DFT results

Compound  Space group  System  expt.  Functional  Remark  Result
In3GaAlSb5  Cm  -  -  GGA-PBE  -  average volume per atom 33.8 Å3/atom
Sn2ZrTiO6  R3m  -  -  GGA-PBE  doubtful: it includes the strain energy of another functional's geometry  formation energy per atom -2.36 eV per atom
In₂AlP₃  P3m1  -  -  PET-OMat-S (machine-learned potential)  -  average volume per atom 24.5 Å3/atom
CdZnBr4  -  sheet  -  MS2  -  E_vac − E_CBM 3.27 eV
Mn  Im3̄m  -  -  rSCAN  doubtful: it includes the strain energy of another functional's geometry  structural energy difference ΔE relative to the fcc phase 56.32 meV per atom
TaNb₃N₄  Pmm2  -  -  PET-OMAD-S (machine-learned potential)  -  Voigt–Reuss–Hill shear modulus 174.1 GPa; Young's modulus (Voigt–Reuss–Hill average) 437.6 GPa
Ga2PAs  P3m1  -  -  GGA-PBE  -  average volume per atom 22.4 Å3/atom
MgCd₃Zn₂S₆  P3m1  +0.75% [11̄00] uniaxial strain  -  GGA-PBE  -  average volume per atom 23.5 Å3/atom
FeTeS  Pmn2₁  under +2.25% shear between [001] and [100]  -  PET-OMat-S+D3(BJ) (machine-learned potential)  without LO-TO splitting  highest optical phonon frequency at Γ 355 cm-1
MoPt₂Si₃  Pmc2₁  +1% [100] uniaxial strain  unstrained MoPt2Si3 (Pmc21): volume = 14.57 Å³/atom (293 K, diffraction)  PET-OMat-S (machine-learned potential)  -  average volume per atom 15.0 Å3/atom
Ti₂SSe₃  -  2D sheet  -  r²SCAN  -  vacuum work function 5.46 eV
Mo2Ti2CN3  R3m  -  -  TPSS  -  density of states within about 0.2 eV of the Fermi energy 0.500 states/eV per atom
HfSSe  -  2D sheet  -  GGA-PBEsol  -  ionization potential 5.70 eV
Co2RhNiP2  P-62m  at 5 GPa  -  r²SCAN  doubtful  density of states within about 0.4 eV of the Fermi energy 0.612 states/eV per atom; spin polarization near EF -65.32 %
Pb2HfNbO6  P4/mmm  +1.2% biaxial strain in the (110) plane  -  PET-OMAD-S (machine-learned potential)  -  E_strained − E_unstrained 4.178 meV per atom; average in-plane stress (tensile positive) 4.037 GPa
alpha-Ti  P63/mmc  -  -  GGA-PBE  -  wavenumber of the lowest-lying optical phonon at the Brillouin zone centre (negative if imaginary) 131.9 cm-1
GaSc₄InN₆  C2/m  -  -  PET-OMAD-S (machine-learned potential)  -  Voigt–Reuss–Hill shear modulus 121.1 GPa; Young's modulus (Voigt–Reuss–Hill average) 303.0 GPa; Poisson's ratio from the Hill-averaged bulk and shear moduli 0.251; polycrystalline P-wave velocity 8.080 km/s; speed of sound (shear waves, polycrystal) 4.660 km/s; Debye temperature derived from elastic moduli 690.0 K
ZrVSe₄  Pc  biaxially strained by -2.4% in the (001) plane  -  HSE  -  maximum atom-resolved spin moment 1.596 μ_B
Li₃Ag₃Sn₂  R3m  +0.5% [11̄00] uniaxial strain  -  CHGNet 0.3.0 (machine-learned potential)  -  average volume per atom 18.2 Å3/atom
wurtzite AlP  P6₃mc  -  -  GGA-PBE  -  Voigt–Reuss–Hill shear modulus 46.82 GPa; Young's modulus (Voigt–Reuss–Hill average) 118.0 GPa; elastic tensor component C11 150.9 GPa; elastic tensor component C12 54.71 GPa; elastic tensor component C13 39.36 GPa
Sm₂Co₂InSn₃  Cmcm  -  -  GGA-PBE  -  formation energy per atom -0.43 eV per atom
FeNi  Pm3̄m  -  -  AM05  -  theoretical band gap 0.00 eV
Ge2COS  Cc  -0.75% biaxial strain in the (001) plane  -  GGA-PBE  -  length of lattice vector a 9.690 Å; b lattice parameter 6.450 Å; lattice constant c 5.750 Å; density ρ 3.798 g/cm^3; average distance from each atom to its closest neighbor 1.917 Å; shortest bond length from C to its first coordination sphere 1.863 Å
PdCd  P6̄m2  lattice fixed to that of AgCd  -  r²SCAN  -  elastic tensor component C13 53.97 GPa; elastic tensor component C33 122.4 GPa; elastic tensor component C44 23.13 GPa; Poisson's ratio from the Hill-averaged bulk and shear moduli 0.349; polycrystalline P-wave velocity 3.215 km/s; speed of sound (shear waves, polycrystal) 1.549 km/s